Calculated properties

We ran HSE06 on FrSnAs [P63mc] and found that its calculated energy gap is 0.5 eV.
When CeIrSb [Pnma] is calculated with r2SCAN, the unit-cell edge length a is 7.291 Å, the lattice constant b is 4.572 Å, the c-axis length is 7.913 Å, the ρ_calc is 11.43 g cm⁻³, the mean distance to the closest neighbouring atom is 2.760 Å and the minimum distance between any two atoms is 2.679 Å. As measured, it has a = 7.351, b = 4.574, c = 7.935 Å (orthorhombic epsilon-TiNiSi type, powder, on the paper's own axes).
We ran HISS on NiTeO4(110) [Imma] (d_slab = 4.3 Å) (remark: not the ground state) and found that its net magnetization is 0.3 μ_B/atom.
We ran N12 on the (100) surface of Zn3Se2Te [I-4m2] (8.2 Å film) and found that its calculated energy gap is 1.7 eV.
When Ta4Mo [R-3m] is calculated with EAM (force field), the V/N is 17 Å3/atom.
We ran r2SCAN on nitrogen incorporated on the oxygen sublattice (2-fold site) in Ca3Ga2O6 [I4/mmm] (8.33% N substitution) and found that its calculated largest energy gap near the Fermi level is 0.808 eV and its calculated energy gap between occupied and unoccupied states is 0.434 eV.
When the (110) surface of PtGaAl4 [I41/amd] (4.2 Å film) is calculated with r2SCAN, the γ_surf is 1.3 J m⁻².
When a thin film exposing the (100) face of LaPdSb2 (ca. 9 Å thick, outermost antimony exchanged for arsenic) is calculated with PBEsol, the calculated energy gap is 0.0 eV.
We ran HSE06 on Zn3SeTe2(10-10) [P63mc] (d_slab = 10.9 Å) and found that its mean distance to the closest neighbouring atom is 2.527 Å, its slab thickness between the outermost nuclei is 9.227 Å and its minimum distance between any two atoms is 2.336 Å.
We ran PBEsol on calcium incorporated on the strontium sublattice in strontium tungstate [C2/c] (1 out of 4) and found that its energy of substitution is 0.2 eV.
We ran MACE-MPA-0 (machine-learned potential) on Ca2RhAgN [P4/mmm] and found that its V/N is 19 Å3/atom.
When HfTaNbC3 [P4mm] is calculated with r2SCAN, the DOS near E_F (about ±0.4 eV) is 0.287 states/eV per atom.
When La2AgAuSi2 [C2/m] is calculated with PET-OMAD-S (machine-learned potential), the compression modulus is 84 GPa.
We ran PBEsol on a thin film exposing the (110) face of CeAl (approximately 9 Å thick) and found that its work function φ is 3.0 eV.
When the (110) surface of NbRhAu [I4mm] (11.9 Å film) is calculated with HSE06, the work function φ is 4.9 eV.
We ran BEEF-vdW on Cs4RuO4(001) [I4/m] (d_slab = 8.8 Å) (remark: not the ground state) and found that its ionization potential (IP) is 2.2 eV.